Computed values

crystal & space group & case & theory & result & experiment \\
\hline
Sn3SiGe4 & P-43m & Al at the Sn position (AlSn), on 1 of 12 sublattice sites & DFT (r2SCAN) & substitution energy 0.0 eV & - \\
AuAgTe4 & P2/c & - & DFT (PBEsol) & lattice constant a 8.848 angstrom; lattice constant b 4.365 angstrom; unit-cell parameter c 10.10 angstrom & b = 4.478 Å (X-ray structure refinement, on the paper's own axes) \\